First-principles data

[HSE06@PBE] Pb2ZnI6 (space group No. 156), with the lattice vectors of Pb2CdI6: computed energy band gap = 2.17 eV
[PBEsol] BaAl2B2O7 (space group R32), -3% biaxial strain in the (0001) plane: V/N = 14.5 Å³ per atom
[PBE] ordered Cd0.2Zn0.8S (space group No. 156) (remark: doubtful: it includes the strain energy of another functional's geometry): heat of formation = -0.76 eV per atom
[PBE] beta-nickel monoaluminide: V/N = 12.1 Å³ per atom [observed: volume 11.96 Å³/atom (diffraction)]
[PBE] TaNbC (space group No. 164), +0.75% (11-20) biaxial strain: strain perpendicular to the (11-20) plane = -0.479 %
[r2SCAN] Ba2SrTi3O9 (space group P4/mmm), -1.5% uniaxial strain along [100]: elastic strain energy = 2.593 meV/atom, uniaxial stress (+ tensile, − compressive) = -4.295 GPa
[PET-MAD-S 1.6 (machine-learned potential)] SrZrPt2Bi2 (space group No. 160): incompressibility = 65 GPa
[PET-OMat-S (machine-learned potential)] Mo3Te (space group No. 225): heat of formation = 0.48 eV per atom
[PET-OMAD-S (machine-learned potential)] BiSb3Se2Te4, sheet, uniaxial strain of -0.8% in the sheet plane, transverse to the shortest primitive vector: elastic strain energy = 0.284 meV/atom, uniaxial stress as force per unit width (positive for tension) = -0.373 N/m
[PET-OMat-S (machine-learned potential)] TaMoCo6 (space group No. 187), -1.5% (0001) biaxial strain: V/N = 11.5 Å³ per atom
[r2SCAN] MgZnGe2O4 (space group Pm), Pm order with 42% unlike pairs: mass density = 4.557 g/cm3, average nearest-neighbor distance ⟨d_NN⟩ = 1.926 angstrom
[r²SCANh] ordered CdS0.4Se0.4Te0.2 (space group No. 119), ε_[001] = -4.5%, uniaxial: computed energy band gap = 1.65 eV